[DFT (PBEsol)] Cu2Al2Se3S [#5]: computed band gap = 1.12 eV
[hybrid DFT (HSE06)] Ba4AgZn [#123]: mean atomic volume = 44.9 Å³/atom
[DFT (PBEsol)] TaZr2 [P6/mmm]: ΘD (elastic) = 238.3 K
[PET-OMAD-S (machine-learned potential)] Ba2Ag [I4/mmm]: B0 = 15 GPa
[DFT (r2SCAN)] Na2CuPS4 [#121]: wavenumber of the lowest-lying optical phonon at the Brillouin zone centre (negative if imaginary) = 73.76 cm^-1
[SOGGA11] L10 MnNi [#123]: mean atomic volume = 13.4 Å³/atom; vs measured: volume 11.89 Å³/atom (diffraction)
[SevenNet-l3i5 (machine-learned potential)] Cd4MgS5 [I-4m2]: formation energy from the elements = -0.80 eV/atom
[hybrid DFT (HSE06)] V3Nb3Pt2 [#155] (remark: doubtful: it includes the strain energy of another functional's geometry): formation energy from the elements = -0.47 eV/atom
[hybrid DFT (HSE06)] V3Cu4 [#191]: formation energy from the elements = 0.25 eV/atom
[r2SCAN+D3(BJ)-ATM] MgHg2Zn3O6 [#156]: mean atomic volume = 13.3 Å³/atom
[rVV10] 3R-TaSe2 [#160], +4.5% shear, axes [1-100] and [11-20]: wavenumber of the lowest-lying optical phonon at the Brillouin zone centre (negative if imaginary) = 128.2 cm^-1
[DFT (PBEsol)] LaSb2O4Cl [#123] (remark: without LO-TO splitting): highest optical phonon frequency at Γ = 520 cm^-1
[DFT (r2SCAN)] BaMgAg2Ga [#44]: formation energy from the elements = -0.25 eV/atom
[DFT (r2SCAN)] Cu2GaAlO4 [#82]: crystal density = 5.279 g/cm^3, average nearest-neighbour interatomic distance = 1.863 Å, a = 4.597 Å, cell length c = 8.567 Å, average distance d_avg from Cu to the 4 nearest atoms = 2.107 Å
[DFT (PBEsol)] RbCl2F [P4/mmm] (remark: without LO-TO splitting): highest optical phonon frequency at Γ = 441 cm^-1
[DFT (PBEsol)] Al6P2AsSb3 [#156]: elastic stiffness constant C33 = 129.0 GPa, elastic stiffness constant C44 = 29.39 GPa, Poisson's ratio (Voigt–Reuss–Hill average) = 0.274, empirically predicted hardness HV = 5.176 GPa, longitudinal acoustic velocity (polycrystalline average) = 5.474 km/s, transverse acoustic velocity vT in polycrystalline form = 3.055 km/s
[hybrid DFT (HSE06)] AlRuPdIn [F-43m]: N(E) within ~0.2 eV of EF = 0.306 states/eV per atom, Fermi-surface average of vF = 6.167 10⁵ m/s, isotropic shear modulus μ (Hill approximation) = 57.95 GPa, polycrystalline Young's modulus (Hill) = 156.9 GPa, elastic stiffness constant C11 = 230.0 GPa, elastic stiffness constant C12 = 152.9 GPa
[DFT (PBEsol)] Li2ScGaTe4 [#82]: wavenumber of the lowest-lying optical phonon at the Brillouin zone centre (negative if imaginary) = 36.55 cm^-1, direction-averaged optical dielectric constant = 6.879, orientationally averaged refractive index in the long-wavelength limit = 2.623
[hybrid DFT (HSE06)] As2S2Te [#160]: computed direct band gap = 1.256 eV
[hybrid DFT (HSE06)] TaRuFeZn [#216]: computed band gap = 0.00 eV
[DFT (LDA)] ZrInZn2 [#123] (remark: doubtful): Fermi-surface average of vF = 5.964 10⁵ m/s
[DFT (PBEsol)] HgZn2CdTe4 [#6] (remark: without LO-TO splitting): highest optical phonon frequency at Γ = 180 cm^-1
[PET-MAD-S 1.6 (machine-learned potential)] SnGe5N8 [#216]: B0 = 222 GPa
[rVV10] WF3 [#12], (001) in-plane biaxial strain of +1.6% (remark: without LO-TO splitting): highest optical phonon frequency at Γ = 556 cm^-1